First-principles data

Q: What does PET-OMat-S (machine-learned potential) give for orthorhombic Y₂S₂Te [Immm]?
A: The V/N is 30.4 Å³ per atom.

Task: estimate the PBEsol result for tetragonal ScCr₄C₄ [I4/m].
Answer: V/N 9.9 Å³ per atom

Q: What does r2SCAN give for 15R-zinc(II) sulfide?
A: The V/N is 19.6 Å³ per atom.
Measurements on ZnS (R3m) find a volume of 19.85 Å³/atom (15-layer polytype, diffraction).

Task: estimate the PET-OMat-S (machine-learned potential) result for orthorhombic Fe₃PtNi₄ [Pmmm] (-0.5% uniaxial strain parallel to [100]).
Answer: V/N 11.9 Å³ per atom

Task: estimate the SevenNet-l3i5 (machine-learned potential) result for palmierite-type Ba₃Nb₂O₈ (pressurized to 3 GPa).
Answer: V/N 17.4 Å³ per atom
Experiment gives Ba3Nb2O8 (R-3m) at ambient pressure a volume of 17.29 Å³/atom (diffraction).

Task: estimate the PBEsol result for monoclinic Zr₂TiMoN₄ [P2/m] (biaxially strained by +1.5% in the (100) plane).
Answer: V/N 10.8 Å³ per atom

Task: estimate the PBEsol result for Na4ZnP2 [R-3m].
Answer: V/N 24.6 Å³ per atom

Task: estimate the SevenNet-l3i5 (machine-learned potential) result for Nb3VPt8 [Immm].
Answer: V/N 16.3 Å³ per atom

Task: estimate the PBEsol result for Li8Cu [I4/mmm] (+2% biaxial strain in the (100) plane).
Answer: V/N 17.8 Å³ per atom

Task: estimate the r2SCAN result for orthorhombic Ta₅Rh [Cmmm] (+1% uniaxial strain parallel to [100]).
Answer: V/N 17.2 Å³ per atom

Task: estimate the PET-OMat-S (machine-learned potential) result for cubic SrCu₃Ge₄O₁₂ [Im-3].
Answer: V/N 10.0 Å³ per atom

Task: estimate the HSE06 result for orthorhombic Ta₃Rh [Cmcm].
Answer: V/N 16.7 Å³ per atom

Q: What does MACE-MPA-0 (machine-learned potential) give for Ti3Pd13 [P-6m2]?
A: The V/N is 15.2 Å³ per atom.

Task: estimate the r2SCAN result for ScTiNi [P-62m].
Answer: V/N 16.8 Å³ per atom

Task: estimate the r2SCAN result for orthorhombic CSi₅ [C222] (biaxially strained by +1.5% in the (010) plane).
Answer: V/N 16.6 Å³ per atom

Task: estimate the LDA result for cubic V₃IrN [Pm-3m].
Answer: V/N 11.4 Å³ per atom